Calculated properties

Calculations on ZrNbSr₂O₆ [P4/mmm] with r²SCAN (remark: doubtful: it includes the strain energy of another functional's geometry) yield a formation energy from the elements of -3.29 eV/atom.
With PET-OMat-S (machine-learned potential), we obtain for scheelite zirconium germanate an atomic volume of 10.8 Å3/atom. Measurements on it find a volume of 10.41 Å³/atom (diffraction).
Calculations on SnGe₂Si₃N₈ [C2] with r²SCAN yield a CBM effective mass of 0.31 mₑ.
Calculations on antifluorite lithium telluride [Fm-3m] (under 1.5 GPa pressure) with HSE06@PBE yield a calculated energy band gap of 3.07 eV.
With PBEsol, we obtain for L11 PtCo [R-3m] (ferromagnetic (0001) planes stacked antiferromagnetically) a calculated density of 16.22 g/cm3 and an average nearest-neighbor distance ⟨dNN⟩ of 2.609 Å. Experimentally, PtCo (P4/mmm) has a density of 15.5 g/cm³ (equiatomic permanent-magnet alloy).
Calculations on Pb2ZrTiO6 [Pmm2] (-2.25% biaxial strain in the (001) plane, other dimensions held) with rev-vdW-DF2 (remark: doubtful) yield a CBM effective mass of 1.01 mₑ.
Calculations on GeSi₂N₄ [Cc] ((001) plane strained biaxially by +2%, remaining dimensions unchanged) with PBEsol (remark: doubtful) yield a directionally averaged hole effective mass (harmonic mean) of 1.313 mₑ and an energy difference ΔE with respect to the unstrained lattice of 13.20 meV atom⁻¹.
With PBE, we obtain for ZnSnO₂ [P3m1] a calculated density of 5.451 g/cm3, an average nearest-neighbor distance ⟨dNN⟩ of 2.088 Å, an a of 3.354 Å, a c of 6.757 Å and an average distance from the Sn site to its 4 nearest neighbors of 2.456 Å.
With LDA, we obtain for PdHg₃Mn₄ [Im-3m] a calculated density of 12.54 g/cm3, an average nearest-neighbor distance ⟨dNN⟩ of 2.712 Å, an a of 6.263 Å and an average distance from the Hg site to its 8 nearest neighbors of 2.712 Å.
With PBE, we obtain for CaLa [P4/mmm] a near-Fermi-level density of states (DOS, window half-width ≈ 0.2 eV) of 1.579 states/eV per atom and an avg. Fermi velocity vF of 3.156 10⁵ m/s.
With MACE-MPA-0 (machine-learned potential), we obtain for NiRu [R-3m] an atomic volume of 12.6 Å3/atom.
With PBEsol, we obtain for GeSb₂Se₄ [I-4m2] (under 3 GPa pressure) an a of 5.570 Å, a c of 10.94 Å, a calculated density of 6.186 g/cm3 and an average nearest-neighbor distance ⟨dNN⟩ of 2.742 Å.
Calculations on palladium (Pd) with r²SCAN yield a single-crystal elastic constant C44 of 65.77 GPa, a polycrystalline Poisson's ratio ν (Hill average) of 0.393, a polycrystalline P-wave velocity of 4.538 km/s, a transverse elastic wave velocity in the polycrystal of 1.908 km/s and a Debye temperature ΘD from the average sound velocity of 261.0 K. As measured, Pd (Fm-3m) has a C44 of 71.73 GPa (single crystal, 300 K), a Poisson's ratio of 0.39 (fcc), a longitudinal speed of sound of 4540 m/s (fcc, 293 K), a transverse speed of sound of 1.958 km/s (298 K, quasi-isotropic) and a Debye temperature of 274 K (low-temperature value).
Calculations on HZO (HfZrO₄) [P-4m2] (+1.5% isotropic strain within the (001) plane) with HSE06@PBE yield a calculated energy band gap of 6.02 eV.
Calculations on Hf₅SiN₈ [R-3m] with MACE-MPA-0+D3(BJ) (machine-learned potential) yield a formation energy from the elements of -1.56 eV/atom.
With LAK, we obtain for silicon (Si) a calculated min. direct gap of 2.964 eV. As measured, it has a smallest direct gap of 3.38 eV (298 K, approximate, transition at zone centre, electromodulation reflectance).
With PBE, we obtain for RbFe2S3 [Cmcm] (-0.8% uniaxial strain along [100]) an a of 9.104 Å, a lattice constant b of 11.62 Å, a c of 5.177 Å, a calculated density of 3.557 g/cm3, an average nearest-neighbor distance ⟨dNN⟩ of 2.356 Å and a shortest S nearest-neighbour distance of 2.133 Å. When RbFe2S3 (Cmcm) is measured, a = 9.22, b = 11.243, c = 5.445 Å (powder X-ray diffraction, on the paper's own axes).
With HSE06@PBE, we obtain for cotunnite hafnia [Pnma] ((100) plane strained biaxially by -2.25%, remaining dimensions unchanged) a calculated energy band gap of 5.01 eV. Measurements on unstrained HfO2 (monoclinic, P21/c) find a band gap of 5.31 eV (powder, 300 K, diffuse reflectance).
With PBEsol, we obtain for Fe₇Mn [Cmmm] ((010) plane strained biaxially by +1%, remaining dimensions unchanged) a magnetic moment per atom of 1.98 Bohr magnetons per atom.
With r²SCAN, we obtain for RuW [P4/mmm] a near-Fermi-level density of states (DOS, window half-width ≈ 0.2 eV) of 0.945 states/eV per atom and an avg. Fermi velocity vF of 6.141 10⁵ m/s.
With PBEsol, we obtain for AlIn₃N₄ [Cm] an atomic volume of 14.1 Å3/atom.
With PET-OMAD-S (machine-learned potential), we obtain for niobium dioxide (NbO₂) [C2/m] (+0.75% isotropic strain within the (001) plane) an atomic volume of 13.4 Å3/atom. As measured, unstrained NbO2 (I41/a) has a volume of 11.59 Å³/atom (diffraction).
With rev-vdW-DF2, we obtain for WSnS3Se [P3m1] a near-Fermi-level density of states (DOS, window half-width ≈ 0.2 eV) of 0.232 states/eV per atom.
Calculations on PtSnS₄ [P3m1] (+0.8% isotropic strain within the (0001) plane) with PBE+D3(BJ) yield an atomic volume of 20.7 Å3/atom.